At the r2SCAN level, Pd2CuAl3 (P4/mmm) shows a formation energy of -0.69 eV per atom.
At the r2SCAN level, Cl substituting for Se in Y2TeSe (R3m) (1 in 7) shows an energy of substitution of 1.61 eV.
According to BEEF-vdW, Bi substituting for As (site 2 of 6) in In3Ga5P2As6 (Cm) (1 in 18) has an energy of substitution of 0.95 eV.
At the LDA level, MoRuAl<sub>4</sub> (Cmmm, no. 65) (remark: doubtful: it includes the strain energy of another functional's geometry) shows a formation energy of -0.34 eV per atom.
According to HSE06, manganese disulfide (MnS<sub>2</sub>) (P-3m1, no. 164) has a calculated electronic band gap of 0.00 eV. As measured, MnS2 (Pa-3) has a band gap of 2.0 eV (approximate value quoted from Zhou et al.).
According to r2SCAN, Mg2InBi (Pmmn) has a formation energy of -0.06 eV per atom.
At the HSE06 level, Ta<sub>2</sub>CoAl<sub>3</sub>(10-10) surface (P6<sub>3</sub>/mmc, no. 194) (thickness t = 13.2 Å) shows a WF of 4.09 eV.
At the r2SCAN+D3(BJ)-ATM level, Y<sub>3</sub>Sc<sub>2</sub>AlPN<sub>5</sub> (P1, no. 1) (pair arrangement: intermediate) shows a defect–defect interaction energy (negative if attractive) of 0.227 eV.
At the PBEsol level, lead at the lanthanum position in rhombohedral lanthanum chromite (site fraction 1/8) (remark: doubtful) shows a net spin magnetisation per cell of 0.000 μ_B and a largest local spin magnetic moment μ<sub>spin</sub> of 2.069 μ_B.
According to HSE06+D3(BJ), a sheet of NbTi2Mo2S10 (Cm) (2 layers) has a calculated electronic band gap of 0.00 eV.
According to mTASK, a 2D sheet of Ge<sub>2</sub>Bi<sub>2</sub>S<sub>5</sub> (P-3m1, no. 164) (1L) has an E<sub>vac</sub> − E<sub>VBM</sub> of 5.64 eV.
At the PET-MAD-S 1.6 (machine-learned potential) level, Nb<sub>6</sub>InGa (Pm-3, no. 200) shows a bulk modulus K of 150 GPa.